Simulation summary

LDA predicts that α-iron (-0.8% uniaxial strain along [111]) has a density of states within about 0.2 eV of the Fermi energy of 0.984 states/eV per atom, an average Fermi velocity of 4.265 10⁵ m/s, a spin polarisation near the Fermi level of 36.00 %, a maximum site-projected spin moment of 2.009 μB, a magnetocrystalline anisotropy energy (positive for an easy axis) of -0.004 meV/atom and a magnetocrystalline anisotropy constant K (K > 0 for an easy axis) of -0.063 MJ/m³. Experimentally, unstrained Fe (Im-3m) has an ordered moment of 2.18 μB (for Fe, spin moment, 3d plus 4s, neutron diffraction). Experimentally, unstrained Fe (α, Im-3m) has a magnetic anisotropy constant of 0.048 MJ/m³. RPA@r2SCAN gives NbMoC2 (#189) a heat of formation of -0.18 eV/atom. PBEsol predicts that tetragonal InTe (I4/mcm) (+1.6% uniaxial strain along [001]) has a volume per atom of 30.7 Å³ per atom. Experiment gives unstrained InTe (Fm-3m) a volume of 29.22 Å³/atom (diffraction). r2SCAN+rVV10 predicts that C10HgMn2O10 (#2) (at 1.5 GPa) has a hole conductivity effective mass (directional harmonic mean) of 3.187 m_e. LDA gives V2MoS4Se2 (#187) (on the lattice of W2MoS4Se2) a magnetization M of 0.15 μB/atom. LDA gives In2AlN3 (I4/mmm) a calculated VBM–CBM gap of 0.93 eV. PBEsol gives NaLiNb2Se4 (#164) (remark: without LO-TO splitting) a highest optical phonon frequency at Γ of 368 cm^-1. LAK predicts that Ga2B2P3Sb (R3m) (on the lattice of Al2B2P3Sb) has a calculated smallest direct gap of 1.078 eV. DD-r2SCANH predicts that Al3NO7 (#160) has a calculated smallest direct gap of 6.060 eV. MEAM (force field) gives Ni3Fe2Co (#8) (remark: without LO-TO splitting) a highest optical phonon frequency at Γ of 293 cm^-1. EAM (force field) gives AgPtAu6 (#139) (+2.25% biaxial strain in the (110) plane) a volume per atom of 16.9 Å³ per atom. PBEsol gives La3Ni2C6 (#139) a calculated VBM–CBM gap of 0.00 eV.